formula & symmetry & method & volume [Å³ per atom] & expt. \\
\hline
defect chalcopyrite zinc indium selenide & - & r²SCAN+rVV10 & 27 & volume 26.60 Å³/atom (diffraction) \\
HgAs$_2$O$_6$ & P$\bar{3}$1m & r²SCAN & 12 & volume 11.28 Å³/atom (293 K, diffraction) \\
Zn$_3$Ni$_3$(AsO$_4$)$_4$ & P2$_1$/c & r²SCAN+U & 12 & - \\
Pd$_3$Pb$_2$Sb & P6$_3$/mmc & r²SCAN+rVV10 & 21 & - \\
AgInTeS & I2$_1$2$_1$2$_1$ & r²SCAN & 29 & - \\
LiFeP & P4/nmm & r²SCAN+rVV10 & 14 & - \\
Y$_5$GeSi$_2$ & I4/mcm & r²SCAN & 24 & - \\
Zn$_8$Se$_7$S & F$\bar{4}$3m & HSE06 & 23 & - \\
Mn2FeO5 & P21/m & r²SCAN+U & 11 & - \\
Li3N & P63/mmc & HSE06+D3 & 8 & Li3N (P6/mmm): volume 11.36 Å³/atom (diffraction) \\
MgGaON & Pca21 & HSE06 & 12 & - \\
Zn$_3$Ti$_2$O$_7$ & Cmc2$_1$ & r²SCAN & 10 & - \\
Bi$_2$GeS$_4$ & R$\bar{3}$m & rev-vdW-DF2 & 24 & - \\
Sr$_2$AlH$_7$ & C2/c & HSE06 & 12 & - \\
Bi$_2$SnTe$_4$ & R$\bar{3}$m & vdW-DF-cx & 33 & - \\
Cu2Ga2Te3S & C2 & r²SCAN & 25 & - \\
Sc$_5$S$_6$ & C2/m & PBEsol & 18 & - \\
Ba$_4$GeP$_4$ & P$\bar{4}$3n & r²SCAN+rVV10 & 31 & - \\
CsHg3Bi & Cmcm & r²SCAN+rVV10 & 33 & - \\
Hg5Se & C2/m & r²SCAN+rVV10 & 25 & - \\
Nd2NiAl4Ge2 & I4/mmm & r²SCAN & 19 & - \\
CeAuCd & P$\bar{6}$2m & r²SCAN & 25 & volume 24.18 Å³/atom (diffraction) \\
Ta2Be3Zn & R-3m & r²SCAN+rVV10 & 12 & - \\
GdZnSi & P$\bar{6}$m2 & r²SCAN & 20 & - \\